First-principles data

cubic Mg2Ca6C (space group Fm-3m) by PBEsol → volume 31.2 Å³ per atom
rhombohedral Tl2MgSe4 (space group R-3m) by LDA → volume 27.7 Å³ per atom
TaNb6Pd (space group I4/mmm) by LDA → volume 16.8 Å³ per atom
tetragonal Al2GaIn2P5 (space group I-4m2) by GFN1-xTB (tight binding) → volume 23.4 Å³ per atom
Pb3SnO (space group Pm-3m) by MACE-MPA-0 (machine-learned potential) → volume 26.1 Å³ per atom
IrAl3 (space group Pm-3n) by rVV10 → volume 14.9 Å³ per atom
monoclinic VW2TaP4 (space group C2) by r2SCAN → volume 14.5 Å³ per atom
tetragonal CoSi2 (space group I4/mcm) by vdW-DF3-opt1 → volume 12.0 Å³ per atom [measured: CoSi2 (Fm-3m): volume = 12.87 Å³/atom (diffraction)]
rhombohedral Cd3HgSTe3 (space group R3m) by OFR2 → volume 31.9 Å³ per atom
rhombohedral SrBaS2O6 (space group R-3) by r2SCAN+D4 → volume 16.8 Å³ per atom
half-Heusler PtTiGe, under uniaxial strain of +0.75% in the [110] direction by r2SCAN → volume 17.6 Å³ per atom
cubic Al2ScLa (space group Fm-3m) by TPSS → volume 22.9 Å³ per atom
tetragonal HgNa2Se2 (space group I4/mmm), under biaxial strain of -0.8% in the (001) plane by PET-OMat-S (machine-learned potential) → volume 30.2 Å³ per atom
cubic Al4TaHf (space group F-43m) by MS-B86bl → volume 16.4 Å³ per atom
tetragonal SiGe4C (space group I-4m2), at 3 GPa by SevenNet-l3i5 (machine-learned potential) → volume 18.3 Å³ per atom
tetragonal YNbO4 (space group I41/a), +1.6% biaxial strain in the (001) plane by PBEsol → volume 12.4 Å³ per atom [measured: unstrained YNbO4 (C2/c): volume = 12.36 Å³/atom (diffraction)]
tetragonal AuNiTaTi (space group P4mm) by r2SCAN-L → volume 15.6 Å³ per atom
trigonal WNbSiC3 (space group P3m1), under biaxial strain of +0.8% in the (10-10) plane by LDA → volume 12.3 Å³ per atom
rhombohedral B4NP2As (space group R3m) by GFN1-xTB (tight binding) → volume 10.8 Å³ per atom
orthorhombic MoC (space group Cmcm), at 4 GPa by LDA → volume 10.3 Å³ per atom
hexagonal Pt5W (space group P-62m), under uniaxial strain of +3% in the [1-100] direction by r2SCAN → volume 15.4 Å³ per atom
tetragonal K2PF5 (space group I4mm) by SevenNet-l3i5 (machine-learned potential) → volume 17.6 Å³ per atom
Hf4IrAu (space group P4/mmm), +2% uniaxial strain along [001] by PET-OMat-S (machine-learned potential) → volume 19.9 Å³ per atom
monoclinic Ga2InPSb2 (space group Cm) by r2SCAN → volume 27.6 Å³ per atom
Mg2Zr2Cd (space group I4/mmm) by WC → volume 21.3 Å³ per atom
tetragonal BiNaOTe (space group P4/nmm) by MACE-MPA-0 (machine-learned potential) → volume 23.2 Å³ per atom
delafossite CuLaO2, under biaxial strain of +2.4% in the (0001) plane by PBEsol → volume 18.2 Å³ per atom [measured: unstrained CuLaO2 (R-3m): volume = 18.10 Å³/atom (diffraction)]
orthorhombic W2ZrSi6 (space group C222) by MS1 → volume 14.3 Å³ per atom
hexagonal NaRbCsP (space group P63mc) by rSCAN → volume 36.7 Å³ per atom
orthorhombic Si2CSn (space group Fmm2), under biaxial strain of +3.6% in the (001) plane by optB88-vdW → volume 20.5 Å³ per atom
La2Zn2GeSn (space group Amm2) by r2SCAN → volume 24.8 Å³ per atom
alpha-PbO2-type SnO2, under biaxial strain of +1.6% in the (001) plane by r2SCAN → volume 12.1 Å³ per atom [measured: unstrained SnO2 (P42/mnm): volume = 11.97 Å³/atom (diffraction)]